When the (010) surface of Mg2 N3 Ta1 (C2/m) (4.6 Å film) is calculated with HSE06, the VBM depth below vacuum is 4.81 eV.
We ran r2SCAN+D3(BJ)-ATM+SOC on a neutral B vacancy in As1 B1 In1 P1 (Pmm2) (32-atom cell, from the pure elements) (remark: doubtful: it includes the strain energy of another functional's geometry) and found that its defect formation energy is 0.18 eV.
We ran r2SCAN+SOC on a Cl dopant on a Se site (next to 2 Sc and 4 Y) in Sc1 Se2 Y1 (P4/mmm) (1 in 16) and found that its density of states N(E) averaged over approximately E_F ± 0.4 eV is 0.610 states/eV per atom.
When Ag2 Au1 In1 (Fm-3m) is calculated with r2SCAN, the unit cell dimension a is 6.658 Å, the crystallographic density D_x is 11.87 g cm⁻³, the mean distance to the closest neighbouring atom is 2.883 Å and the mean bond length at the Ag site for 8-fold coordination is 2.883 Å.
We ran r2SCAN on the (100) surface of perovskite YRuO3 (8.7 Å film) and found that its largest atomic spin magnetic moment is 0.657 Bohr magnetons.
We ran r2SCAN+rVV10 on the (010) surface of K2 Ni3 Se4 (Fddd) (10.4 Å film) (remark: doubtful: it includes the strain energy of another functional's geometry) and found that its specific surface energy is 0.93 J/m².
We ran optB88-vdW on a Ga dopant on an Al site in Al2 La1 Y1 (P4/mmm) (1 in 16) and found that its density of states N(E) averaged over approximately E_F ± 0.4 eV is 0.508 states/eV per atom.
When L12 YPd3 (Pm-3m) is calculated with PET-OMAD-S (machine-learned potential), the cell volume per atom is 16.7 A^3/atom. Experiment gives YPd3 (Pm-3m) a volume of 16.83 Å³/atom (diffraction).
We ran r2SCAN on RuPd8 (I4/mmm) and found that its net spin moment is 0.66 Bohr magnetons per atom.
We ran r2SCAN on a neutral C vacancy (next to 3 Nb and 3 Ti) in Al2 C3 Nb2 Ti3 (R-3m) (40-atom cell) and found that its density of states N(E) averaged over approximately E_F ± 0.4 eV is 0.385 states/eV per atom.
When a Mg dopant on a Ti site (10-fold site) in Cu4 Ti3 (I4/mmm) (1 in 15) is calculated with r2SCAN, the density of states N(E) averaged over approximately E_F ± 0.4 eV is 0.498 states/eV per atom, the spin polarisation in the vicinity of the Fermi level is 2.60 %, the total spin moment per cell is 0.994 Bohr magnetons and the largest atomic spin magnetic moment is 0.216 Bohr magnetons.
We ran HISS on a Cr dopant on a Sn site in Cu3Au-type Ni3Sn (1 in 8) (remark: doubtful) and found that its spin polarisation in the vicinity of the Fermi level is 14.68 % and its total spin moment per cell is 3.091 Bohr magnetons.